formula; symmetry; case; functional; remark; result; observed
cubic PoO2; No. 225; substitutional Sb impurity at the Po site, on 1 of 16 sublattice sites; HSE06; doubtful; calculated largest eigenvalue gap in the neighborhood of the Fermi level 1.036 eV; -
tetragonal Sr2CuInO3S; No. 129; -; HSE06; -; "calculated largest eigenvalue gap in the neighborhood of the Fermi level 2.025 eV; calculated energy of the lowest unoccupied state relative to the highest occupied state 2.025 eV"; band gap 2.29 eV (powder, diffuse reflectance)
monoclinic Ag2In2Se3Te; No. 5; substitutional Zn impurity at the In site, on 1 of 8 sublattice sites; HSE06; -; "calculated largest eigenvalue gap in the neighborhood of the Fermi level 0.962 eV; calculated energy of the lowest unoccupied state relative to the highest occupied state 0.000 eV"; -
chalcopyrite AgInSe2; No. 122; substitutional Ga impurity at the In site, on 1 of 10 sublattice sites; r²SCAN; -; "calculated largest eigenvalue gap in the neighborhood of the Fermi level 0.435 eV; calculated energy of the lowest unoccupied state relative to the highest occupied state 0.435 eV"; undoped AgInSe2 (chalcopyrite, I-42d): band gap 1.22 eV (13 K, optical absorption)